DFT results

Compound & Space group & System & Functional & Remark & Result & experiment \\
\hline
orthorhombic Ti$_3$Ir & Immm, No. 71 & - & r²SCAN+rVV10 & - & E$_{form}$ -0.61 eV/atom & - \\
rhombohedral cadmium hafnate & R$\bar{3}$, No. 148 & +2.4% biaxial strain in the (10-10) plane, other dimensions held & r2SCAN meta-GGA & without LO-TO splitting & highest-frequency Γ mode without LO–TO splitting 625 1/cm & - \\
hexagonal CaCdNH & P6$_3$mc, No. 186 & - & HSE06 hybrid DFT & - & calculated bandgap energy 2.09 eV & - \\
trigonal HfSnPtS$_6$ & P3m1, No. 156 & - & rVV10 & - & second-order elastic constant C$_{13}$ 17.92 GPa; second-order elastic constant C$_{33}$ 37.00 GPa; second-order elastic constant C$_{44}$ 11.83 GPa; VRH Poisson's ratio 0.249 & - \\
rhombohedral La$_2$PtAl$_3$ & R$\bar{3}$m, No. 166 & - & MACE-MPA-0 (machine-learned potential) & - & E$_{form}$ -0.73 eV/atom & - \\
Ga4NP2Bi & Pmm2 & - & DFT-LDA & - & volume per atom 19.6 Å3/atom & - \\
orthorhombic CdHg$_4$Se$_4$Te & Imm2, No. 44 & - & Stillinger-Weber (force field) & - & polycrystalline shear modulus in the Voigt-Reuss-Hill approximation 18.92 GPa; isotropic Young's modulus in the Voigt–Reuss–Hill (VRH) scheme 50.30 GPa; VRH Poisson's ratio 0.329; polycrystalline P-wave velocity 3.102 km s⁻¹; shear sound speed (polycrystalline) 1.565 km s⁻¹; elastic-constant Debye temperature T$_D$ 169.6 K & - \\
CaHe2TiF6 & Fm-3m & - & DFT (PBEsol) & without LO-TO splitting & highest-frequency Γ mode without LO–TO splitting 641 1/cm & - \\
SnGe7 & P-4m2 & - & r2SCAN meta-GGA & without LO-TO splitting & highest-frequency Γ mode without LO–TO splitting 278 1/cm & Ge0.875Sn0.125 (alloy, diamond cubic, biaxially strained, Fd-3m): highest zone-centre phonon = 295 cm⁻¹ (film, 125 K, Raman spectroscopy) \\
trigonal Cd$_2$HgSSe$_2$ & P3m1, No. 156 & - & MACE-MPA-0 (machine-learned potential) & - & second-order elastic constant C$_{44}$ 11.16 GPa; VRH Poisson's ratio 0.360; polycrystalline P-wave velocity 3.161 km s⁻¹; shear sound speed (polycrystalline) 1.478 km s⁻¹; elastic-constant Debye temperature T$_D$ 160.9 K & - \\
tetragonal B$_7$N$_4$P$_3$ & I$\bar{4}$m2, No. 119 & - & DFT (PBEsol) & - & conduction-band effective mass 0.32 mₑ & - \\
tetragonal CaNb$_2$Ir$_2$ & I4/mmm, No. 139 & - & r²SCAN-L & - & E$_{form}$ -0.53 eV/atom & - \\